Experimentally, SiO2 (P3221) has a volume of 12.58 Å³/atom (298 K, diffraction). When seifertite (SiO2) (space group Pbcn) is calculated with SevenNet-0+D3(BJ) (machine-learned potential), the mean atomic volume is 7.8 Å^3/atom.
We ran GGA-PBE on a (0001)-oriented slab of Nb2Mn (roughly 11 Å in thickness, a {111} face of the cubic parent, outermost niobium substituted with titanium) and found that its mean NN distance is 2.635 Å, its thickness d from the bottommost to the topmost atom is 10.12 Å and its nearest-neighbor distance between a substituted site and the rest of the film is 2.717 Å.
When AgCu2Al3O6(100) surface (space group C2/m, No. 12) (t_film = 6.5 Å) is calculated with GGA-PBEsol, the mean NN distance is 1.811 Å, the separation of the film's two opposite outermost atomic planes is 5.948 Å and the minimum interatomic distance is 1.691 Å.
When Sr2MoRuO6(100) surface (space group I4/m, No. 87) (t_film = 11.2 Å) is calculated with GGA-PBE, the γ_surf is 1.14 J m-2.
We ran GGA-PBE on MgAg2(001) surface (space group Immm, No. 71) (t_film = 8.8 Å) (remark: doubtful: it includes the strain energy of another functional's geometry) and found that its γ_surf is 0.95 J m-2.
We ran PBEsol+D3 on a neutral Ga vacancy in Na2GaAlO4 (space group Pc) (32-atom cell, from the pure elements) (remark: doubtful: it includes the strain energy of another functional's geometry) and found that its formation enthalpy is 10.22 eV.
We ran PBE0@PBE on MgZnCl4 (space group C2/m, No. 12) and found that its computed direct band gap is 6.707 eV.
We ran GGA-PBEsol on In5Sb4Bi(100) surface (space group Imm2, No. 44) (t_film = 7.0 Å) and found that its mean NN distance is 2.833 Å, its separation of the film's two opposite outermost atomic planes is 5.335 Å and its minimum interatomic distance is 2.814 Å.
We ran LDA on a neutral C vacancy defect in Ti2C (dititanium carbide) (space group Fd-3m, No. 227) (C-rich case, periodic cell with 24 atoms) (remark: doubtful: it includes the strain energy of another functional's geometry) and found that its formation enthalpy is 3.30 eV.
When Pt4GeSi (space group C2/m, No. 12) is calculated with PBE+rVV10L (remark: doubtful: it includes the strain energy of another functional's geometry), the ΔEf is -0.54 eV per atom.
We ran GGA-PBE on a neutral As vacancy in CsSr2AsCl2 (space group P-6m2) (24-atom cell, from the pure elements) (remark: doubtful: it includes the strain energy of another functional's geometry) and found that its formation enthalpy is 3.91 eV.
We ran GGA-PBE on In2CO(11-20) surface (space group P3m1, No. 156) (t_film = 3.7 Å) and found that its electron affinity χ is 4.77 eV.
When Cd3SSeTe(100) surface (space group Imm2, No. 44) (t_film = 6.6 Å) is calculated with PBEsol+D3(BJ), the VBM depth below vacuum is 5.43 eV.
When tetragonal CuZr2(110) surface (t_film = 11.3 Å) is calculated with EAM (force field), the γ_surf is 1.27 J m-2.
When S-site Cl (6-fold site) in CsSbS2 (space group P2_1/c, No. 14) (12.5% Cl doping) is calculated with HSE06@PBE (remark: doubtful), the computed largest spacing between adjacent energy levels near the Fermi level is 1.200 eV.
When the (11-20) surface of Cd3ZnS2Se2 (space group R3m) (6.2 Å film) is calculated with GGA-PBEsol, the mean NN distance is 2.450 Å, the separation of the film's two opposite outermost atomic planes is 4.749 Å and the minimum interatomic distance is 2.252 Å.
When LaScSb2O6 (space group R3m, No. 160) is calculated with GGA-PBE, the crystallographic density Dx is 4.718 g/cm3, the mean NN distance is 2.048 Å, the a is 6.216 Å, the cell length c is 16.51 Å and the mean Sb–neighbor distance (6 nearest neighbors) is 2.678 Å.
When a neutral Ga vacancy defect in CsGaS2-mC16 (space group C2/c, No. 15) (vs. pure elements, 32 atoms/cell) is calculated with PBE+D3(BJ) (remark: doubtful: it includes the strain energy of another functional's geometry), the formation enthalpy is 4.28 eV.
In experiments on MoSi2 (I4/mmm), the formation enthalpy is -130 kJ/mol. When α-molybdenum disilicide is calculated with LDA, the ΔEf is -0.53 eV per atom.
When Mo-site Bi in WMoSeTe3 (space group P3m1, No. 156) (site fraction 1/4) is calculated with HSEsol (remark: doubtful: the moment doesn't fit the electron count, so bands are partly filled on this k-mesh), the computed largest spacing between adjacent energy levels near the Fermi level is 0.299 eV, the computed energy separation between the highest filled and lowest empty states is 0.000 eV, the total magnetic moment per cell is 1.5 Bohr magnetons and the maximum site-projected spin moment is 0.219 Bohr magnetons.
We ran GGA-PBE on WC-type niobium mononitride(11-20) surface (t_film = 5.9 Å) (remark: doubtful: it includes the strain energy of another functional's geometry) and found that its γ_surf is 2.84 J m-2.
We ran LDA on Fe-site Mn in FeCo2B (space group Pnma, No. 62) (12.5% Mn doping) and found that its density of states N(E) averaged over approximately EF ± 0.4 eV is 1.025 states/eV per atom, its spin polarisation near the Fermi level is -38.68 %, its total magnetic moment per cell is 34.09 Bohr magnetons and its maximum site-projected spin moment is 2.475 Bohr magnetons.
When the (100) surface of HfTiGeSi3 (space group C2) (4.3 Å film) is calculated with GGA-PBE (remark: doubtful), the density of states N(E) averaged over approximately EF ± 0.2 eV is 0.615 states/eV per atom.
We ran PBE+D4 on Cd substituting for B (site 3 of 3) in B6Sb5N (space group P31m) (1 in 18) (remark: doubtful) and found that its total magnetic moment per cell is 0.000 Bohr magnetons and its maximum site-projected spin moment is 0.000 Bohr magnetons.
When TaNbAl6 (space group P4/mmm, No. 123) is calculated with GGA-PBEsol, the density of states N(E) averaged over approximately EF ± 0.4 eV is 0.173 states/eV per atom.
When the (11-20) surface of MgZnO2 (space group P3m1) (9.8 Å film) is calculated with LDA, the VBM depth below vacuum is 6.02 eV.
When Ta-site W in TaAl3 (tantalum trialuminide) (space group Cmmm, No. 65) (site fraction 1/9) is calculated with SCAN, the density of states N(E) averaged over approximately EF ± 0.4 eV is 0.456 states/eV per atom.
We ran GGA-PBEsol on HfZrO4 (HZO) (space group Pmmn, No. 59) and found that its computed largest spacing between adjacent energy levels near the Fermi level is 4.085 eV and its computed energy separation between the highest filled and lowest empty states is 4.085 eV.
We ran revPBE+D3(BJ) on the (11-20) surface of AgAl (space group P-6m2) (8.8 Å film) (remark: doubtful: it includes the strain energy of another functional's geometry) and found that its γ_surf is 1.74 J m-2.
We ran PBEsol+D3(BJ) on Cd2ZnS2Se (space group I-4m2, No. 119) and found that its computed largest spacing between adjacent energy levels near the Fermi level is 0.872 eV and its computed energy separation between the highest filled and lowest empty states is 0.872 eV.
When Ga4TeS3 (space group P3m1, No. 156) is calculated with PBE+D3(BJ), the mean atomic volume is 23.5 Å^3/atom.
When the (110) surface of YInN2 (space group P4/mmm) (9.5 Å film) is calculated with PW91 (remark: doubtful), the density of states N(E) averaged over approximately EF ± 0.2 eV is 0.052 states/eV per atom.